Calculated properties

- cadmium manganese zinc telluride CdMn2ZnTe4 (Pm, monoclinic): DFT (PBE) (remark: doubtful: the gap is so narrow that the bands may be inverted) CBM effective mass 0.95 m₀
- Sc-Co-Al compound ScCo4Al8 (I4/mmm, tetragonal): PET-OMat-S (machine-learned potential) polycrystalline shear modulus in the Voigt-Reuss-Hill approximation 77.03 GPa, isotropic Young's modulus in the Voigt–Reuss–Hill (VRH) scheme 192.5 GPa, C11 266.7 GPa, C12 69.94 GPa, C13 55.49 GPa, C33 257.3 GPa
- Pb2BiNbO6 (P4/mmm): DFT (LDA) (remark: doubtful: it includes the strain energy of another functional's geometry) E_form -1.74 eV per atom
- rubidium nickel sulfide Rb2Ni3S4 (Fmmm, orthorhombic), -2.25% uniaxial strain along [010], other dimensions held: LAK CBM effective mass 1.05 m₀
- ullmannite (nickel antimony sulfide), +2.4% biaxial strain in the (001) plane, other dimensions held: MACE-MPA-0 (machine-learned potential) strain-induced change in total energy 14.52 meV/atom, average in-plane stress (σxx + σyy)/2 (tensile > 0) 5.023 GPa
- Cd-Ga-Al compound Cd2Ga3Al3 (P-4m2, tetragonal): WC DOS near EF (about ±0.2 eV) 0.370 states/eV per atom
- lithium chromium oxide LiCr3O8 (Pnnm, orthorhombic), +2% uniaxial strain along [001]: r2SCAN0 (remark: not the ground state) net magnetic moment μ 0.25 μB per atom
- Zn6Cd2S7Se (P3m1, trigonal): PET-OMAD-S (machine-learned potential) polycrystalline shear modulus in the Voigt-Reuss-Hill approximation 26.90 GPa, isotropic Young's modulus in the Voigt–Reuss–Hill (VRH) scheme 71.41 GPa, C11 105.3 GPa, C12 52.54 GPa, C13 43.68 GPa, C33 130.8 GPa
- Zn2SeTe (P-4m2), +1% biaxial strain in the (100) plane: DFT (PBEsol) lattice parameter c 5.893 Å, ρ 5.515 g/cm^3, average nearest-neighbor distance 2.513 Å, minimum first-shell distance around Te 2.607 Å, longest Te bond length in the first coordination shell 2.615 Å, lattice strain perpendicular to the (100) planes -0.708 %
- Zr4Fe6AlSb (P-3m1), spins ferromagnetic: DFT (PBEsol) DOS near EF (about ±0.4 eV) 0.690 states/eV per atom, spin polarisation near the Fermi level -7.88 %, largest atomic spin magnetic moment 1.625 Bohr magnetons
- strontium zirconium titanium oxide Sr2ZrTiO6 (P4/mcc, tetragonal): GLLB-SC (remark: doubtful) CBM effective mass 1.04 m₀
- HgGeN2 (P3m1, trigonal), on the lattice of CdGeN2: DFT (PBEsol) average nearest-neighbor distance 1.928 Å, average nearest-neighbor distance at the 4-coordinate Hg site 2.214 Å
- antifluorite magnesium germanide (Fm-3m, cubic): DFT (LDA) (remark: doubtful: the gap is so narrow that the bands may be crossed or inverted) theoretical band-gap energy 0.09 eV [measured: band gap 0.54 eV (polycrystal)]
- Ga2AlBAs4 (Pm), at 3 GPa: DFT (PBE) theoretical smallest direct gap 0.672 eV
- W4S5Se3 (P3m1), -1% biaxial strain in the (0001) plane: PBE+D3(BJ) orientationally averaged effective hole mass (harmonic average) 0.906 m₀, strain-induced change in total energy 3.589 meV/atom, average in-plane stress (σxx + σyy)/2 (tensile > 0) -2.946 GPa
- ScAlO3 (C2/m), +1.6% biaxial strain in the (001) plane: DFT (PBE) atomic volume 11.8 Å³/atom [measured: unstrained ScAlO3 (Pnma): volume 9.30 Å³/atom (293 K, diffraction)]
- scandium indium nitride ScInN2 (R-3m, rhombohedral): PET-OMat-S+D3(BJ) (machine-learned potential) bulk modulus B 176 GPa
- indium gallium aluminum selenide InGaAl2Se6 (R3, rhombohedral), +2.4% biaxial strain in the (0001) plane: DFT (PBE) lattice strain perpendicular to the (0001) planes -1.632 %
- niobium vanadium silicide NbV4Si3 (I4/mcm, tetragonal), +1.2% biaxial strain in the (001) plane: DFT (r2SCAN) lattice strain perpendicular to the (001) planes -0.737 %
- Ag-Cd compound AgCd (Fd-3m, cubic): DFT (r2SCAN) lowest ω_opt(Γ) (< 0 if imaginary) 96.35 cm⁻¹
- nickel cobalt silicide NiCoSi4 (R-3m, rhombohedral), at 1.5 GPa: DFT (PBEsol) DOS near EF (about ±0.2 eV) 0.177 states/eV per atom
- Al2Ga2AsSb3 (Pm, monoclinic): MACE-MPA-0 (machine-learned potential) θD from the mean sound velocity 261.2 K
- W4SSe7 (Cm): PBE0@PBE theoretical band-gap energy 1.90 eV
- tantalum tungsten molybdenum carbide Ta4WMoC6 (P3m1, trigonal): PET-OMAD-S (machine-learned potential) lowest ω_opt(Γ) (< 0 if imaginary) -55.86 cm⁻¹